Task: estimate the PBEsol result for spinel Co2SiO4 (biaxial ε_∥ = +0.8%, (110) plane).
Answer: mean atomic volume 9.4 Å3/atom
Experiment gives unstrained Co2SiO4 (Pnma) a volume of 10.56 Å³/atom (300 K, diffraction).

Q: What does PBEsol give for wurtzite CdTe (P63mc) (remark: doubtful)?
A: The mean high-frequency relative permittivity is 8.946 and the zero-frequency electronic refractive index (directional average) is 2.991.
Experiment gives CdTe (F-43m) a refractive index of 2.7 (mid-IR optics). Experiment gives CdTe (sphalerite, F-43m) an electronic permittivity of 7.21.